DFT results

* Ni2VAl(111) in Fm-3m, nonmagnetic calculation: GGA-PBEsol vacuum work function 4.56 eV
* calcium metaniobate in P2_1/c: r²SCAN cell volume per atom 12.4 Å³/atom; vs observed: CaNb2O6 (Pbcn): volume 12.41 Å³/atom (diffraction)
* Ti6ON2 in P42/mnm: r²SCAN D_calc 4.99 g cm⁻³, energy relative to competing phases 11 meV per atom, cohesive energy per atom 6.13 eV atom⁻¹, electronic density of states at the Fermi level N(EF) 0.41 per eV per atom
* CaCu3Ga2Sb2O12 in Pn-3: r²SCAN D_calc 6.45 g cm⁻³, energy relative to competing phases 32 meV per atom, cohesive energy per atom 4.58 eV atom⁻¹
* La12MgNi6 in Im-3: r2SCAN+rVV10 bulk modulus B 39 GPa
* Ni7PdSi8(02-1) in P-1, nonmagnetic calculation: GGA-PBEsol surface energy per unit area 1.95 J m⁻²
* Sr3Ga2O6 in I4/mmm: the study of doping limits (r2SCAN+rVV10, against HSE06's band edges) CBM energy minus n-type Fermi-level pinning energy 0.00 eV, p-type Fermi level limit above Ev 0.68 eV, lesser of the p-type doping limit above EV and the n-type doping limit below EC 0.00 eV
* stannite Cu2ZnGeS4 in I-42m: a fit to the RPA's screening (on r2SCAN's bands) inverse range of the dielectric screening 1.29 Å⁻¹